First-principles data

compound; space group; system; method; remark; result; experiment
Sn3PbO4; -; free-standing 2D crystal, -0.8% uniaxial strain in its plane, at right angles to a shortest lattice vector; DFT-PBEsol; -; lowest zone-center optical phonon frequency (negative if imaginary) 50.59 cm⁻¹; -
CuF2; -; free-standing 2D crystal, +1.2% biaxial strain in its plane; DFT-r2SCAN; -; magnetic moment 0.33 μ_B/atom; -
SnZn2SeTe2; P-3m1; -; DFT (LDA); -; theoretical bandgap 0.00 eV; -
α-Si3N4; -; +1.5% biaxial strain in the (11-20) plane; DFT-PBEsol; -; electron band mass 0.68 m_e; Si3N4 (amorphous): electron mass 0.5 m_e (film, approximate value)
ε-Cu3Sn; Pmmn; -1% uniaxial strain along [001]; PET-OMAD-S (machine-learned potential); -; V/N 13.7 Å3/atom; unstrained Cu3Sn (Pmmn): volume 14.05 Å³/atom (diffraction)
CoNiO2; P2/m; +0.8% biaxial strain in the (100) plane; AM05; -; magnetic moment 0.00 μ_B/atom; -
Hf3S5Se; -; sheet, +1.5% biaxial strain in its plane; DFT-PBEsol; -; "nearest-neighbor distance averaged over all atoms 2.550 Å; geometric thickness (center to center of the outermost atoms) 3.009 Å; minimum first-shell distance around Se 2.673 Å; largest Se–ligand distance in the first coordination shell 2.673 Å"; -
Sc2AlN3; P-3m1; P-3m1 order with 17% unlike pairs; DFT-r2SCAN; -; theoretical bandgap 0.56 eV; -
Pb2LaTaO6; P4/mmm; -; DFT-r2SCAN; -; electron band mass 0.28 m_e; -
Ta2S5; Cmmm; -; WC; -; mean density of states in a window of roughly ±0.2 eV centred on EF 0.564 states/eV per atom; -
2H-PbI2; P-3m1; -3.6% biaxial strain in the (0001) plane; GW (G0W0@PBE); -; theoretical bandgap 3.06 eV; unstrained PbI2 (P-3m1): band gap 2.55 eV
T-phase BiFeO3; -; at 3 GPa; DFT-HSE06; -; theoretical bandgap 3.40 eV; -
ordered Mg0.5Zn0.5S0.5Se0.5; R3m; -; DFT-PBEsol; -; "mass density 3.709 g/cm³; nearest-neighbor distance averaged over all atoms 2.406 Å; unit cell dimension a 3.981 Å; unit-cell edge length c 78.56 Å; mean distance between the magnesium site and the 4 closest atoms 2.481 Å"; -
Hf3Cu4Ge2; P-62m; +1.2% uniaxial strain along [11-20]; DFT-r2SCAN; -; average transverse strain -0.355 %; -
SnSi5C6; Cm; -2.4% biaxial strain in the (001) plane; DFT-r2SCAN; -; "largest Sn–ligand distance in the first coordination shell 2.117 Å; (001) out-of-plane strain 1.128 %"; -
Bi2FeAlO6; R-3; -; DFT-PBE; -; "unit cell dimension a 5.581 Å; unit-cell edge length c 13.31 Å; mass density 8.283 g/cm³; nearest-neighbor distance averaged over all atoms 2.041 Å; minimum first-shell distance around O 1.936 Å; largest O–ligand distance in the first coordination shell 2.065 Å"; -
ScAlN2; P4/mmm; +4.5% shear strain between [100] and [001]; DFT-r2SCAN; -; theoretical min. direct gap 0.970 eV; -
klockmannite CuSe; P6_3/mmc; +0.8% uniaxial strain along [0001]; DFT-PBEsol; -; "unit cell dimension a 3.964 Å; unit-cell edge length c 17.34 Å; mass density 6.017 g/cm³; nearest-neighbor distance averaged over all atoms 2.353 Å; minimum first-shell distance around Cu 2.289 Å; largest Cu–ligand distance in the first coordination shell 2.456 Å"; "unstrained CuSe (hexagonal, P63/mmc): a = 3.94, c = 17.26 Å; unstrained CuSe (α, klockmannite, P63/mmc): density 6.03 g/cm³ (directly measured density)"
ordered In0.5Ga1.5O3; R-3; R-3 order with 50% unlike pairs; GFN1-xTB (tight binding); -; V/N 11.0 Å3/atom; -
BaMnSb2; I4/mmm; at 4 GPa; DFT-PBEsol; -; highest spin moment of any atom 3.492 μB; BaMnSb2 (I4/mmm): ordered moment 3.95 μB (for Mn, at 4 K, by neutron diffraction, on a single crystal)
trirutile-type MgTa2O6; -; -; DFT-PBE; -; hole conductivity effective mass (directional harmonic mean) 1.852 m_e; -
ordered Cd0.5Hg0.5S0.5Se0.5; R3m; -1% biaxial strain in the (0001) plane; Stillinger-Weber (force field); -; "strain energy per atom 1.925 meV per atom; average in-plane normal stress (+ tensile, − compressive) -1.183 GPa"; -
ordered In0.5Sc0.25Al0.25N; I-4; -; LAK; doubtful; hole conductivity effective mass (directional harmonic mean) 3.774 m_e; -
LaSi2TaO8; I-4m2; -; DFT-r2SCAN; -; V/N 11.8 Å3/atom; -